Simulation summary

| Compound | Space group | Functional | Remark | Result | expt. |
|---|---|---|---|---|---|
| Sb2Se | P4/nmm | HSE06+D3(BJ) | - | volume 25 Å³ per atom | - |
| L10 NbIr | - | HSE12s | - | volume 16 Å³ per atom | volume 15.68 Å³/atom (diffraction) |
| Sn5GeSi3C | Cm | r2SCAN+SOC | - | volume 25 Å³ per atom | - |
| BaSeI | Immm | r²SCAN | - | lowest optical phonon at the zone centre (negative if imaginary) 40.29 cm⁻¹; mean electronic relative permittivity 3.824; long-wavelength refractive index (mean over directions) 1.955 | - |
| La2AuCuGe2 | P-6m2 | HSE | - | lowest optical phonon at the zone centre (negative if imaginary) -47.62 cm⁻¹ | - |
| SnPbAuBr7 | P1 | r²SCAN | doubtful | electron effective mass 1.33 electron masses | - |
| Hg3S2Se | P63mc | PET-MAD-S 1.6 (machine-learned potential) | - | shear modulus (Hill average) 13.74 GPa; Young's modulus (Hill average) 37.82 GPa; elastic constant C11 69.48 GPa; elastic constant C12 44.10 GPa; elastic constant C13 37.28 GPa; elastic constant C33 83.62 GPa | - |
| ScAuS2 | P3m1 | vdW-DF3-opt1 | - | hole mass (harmonic mean over directions) 0.408 m_e; energy relative to the R-3m structure 117.3 meV/atom | - |